With HSE, we obtain for the lithium manganese nitride Li₁₄MnN₅ [Cmmm] a calculated band gap of 0.96 eV.
Calculations on ordered Ba₀.₈Sr₀.₂O [I4/m] with PBE0 yield an electronic permittivity of 3.61, a lowest optical vibration at Γ of 67 cm⁻¹ and a highest vibration at Γ, with the longitudinal shift of 427 cm⁻¹.
With r²SCAN+rVV10, we obtain for the (110) surface of lithium indium hafnium sulfide LiInHfS₄ [P4₁22] a surface energy of 0.60 J/m².
Calculations on the Hf₃Pt₂CuInSn₂(051) surface [Imm2] with r²SCAN (remark: may be polar) yield a surface energy of 1.87 J/m².
Calculations on Tl2Sr2TiNb2O10 [Fmm2] with r²SCAN yield a net magnetic moment of 0.00 μB per atom.
With r²SCAN+rVV10, we obtain for Lu₂HgSe₂S₂ [C2/m] a volume of 25.5 Å³ per atom.
Calculations on Be₃TeSe₂ [I4̄m2] with r²SCAN+rVV10 yield a shear modulus of 51 GPa and a Young's modulus of 125 GPa.
Calculations on the zirconium titanium carbide ZrTi₂C₃ [P3̄m1] with r²SCAN yield a bulk modulus of 247 GPa.
Calculations on the thallium tungsten oxide Tl₄WO₅ [I4] with r²SCAN+U yield a bulk modulus of 43 GPa.
With r²SCAN, we obtain for the scandium niobium oxide ScNb₃O₆ [R3̄] a net magnetic moment of 0.00 μB per atom.
Calculations on Lu4SeSI4 [R-3m] with r²SCAN+D4 yield a net magnetic moment of 0.00 μB per atom.
Calculations on CsC₄Bi₂Se [P2/m] with r²SCAN+rVV10 yield a mean surface energy of the equilibrium shape of 0.43 J/m², a share of the equilibrium shape on its main form of face of 74 %, a flatness of the equilibrium shape of 5.42, an elongation of the equilibrium shape of 1.04, a sphericity of the equilibrium shape of 0.59 and a formation energy of a 5 nm particle of -0.149 eV per atom.
With r²SCAN, we obtain for Cu21Mn3Si3O12(PO4)5 [P1] a bulk modulus of 67 GPa.
Calculations on rocksalt SrTe [Fm3̄m] with r²SCAN yield a shear modulus of 22 GPa and a Young's modulus of 56 GPa.
With r²SCAN, we obtain for Pt2Te [P63/mmc] a surface energy of the lowest termination of the easiest face of 0.52 J/m² and a work function of the lowest termination of the easiest face of 4.64 eV.
Calculations on the (021) surface of LiThCu4 [Cmmm] with r²SCAN yield a work function of 3.36 eV.
In the lab, Bi2CuO4 (P4/ncc) shows a volume of 14.96 Å³/atom (75 K, diffraction). Calculations on Bi2CuO4 [P4/ncc] with r²SCAN+U+rVV10 yield a volume of 14.8 Å³ per atom.
With r²SCAN, we obtain for the (112̄) surface of Sc₂Co₃Al₉ intermetallic [C2/c] (spin polarisation off) a surface energy of 2.00 J/m².
With r²SCAN, we obtain for the scandium hafnium titanium nitride ScHf₆TiN₁₀ [Cm] a density of 10.43 g/cm³, an energy above competing phases of 15 meV/atom, a cohesive energy of 7.17 eV/atom and a states at Fermi level of 0.07 per eV per atom.
Calculations on the (011̄3) surface of cobalt hafnium nitride CoHfN₂ [P3m1] with r²SCAN yield a surface energy of 1.62 J/m².
With r²SCAN, with faces that a learned potential relaxed and DFT didn't, we obtain for KBa₂HfTaO₇ [P4/mmm] a formation energy of a 5 nm particle, from slabs that a learned potential relaxed and DFT didn't of -3.123 eV per atom.
Calculations on the calcium dysprosium ruthenium silicide CaDyRu₂Si₂ [P4/nmm] with r²SCAN yield a volume of 19.5 Å³ per atom.
With GGA-PBEsol, we obtain for the (0001) surface of Ta2ZnC [P-3m1] a surface energy of 1.26 J/m².
Calculations on NaMg15Zn16HTe31 [Cm] with HSEsol yield a net magnetic moment of 0.00 μB per atom.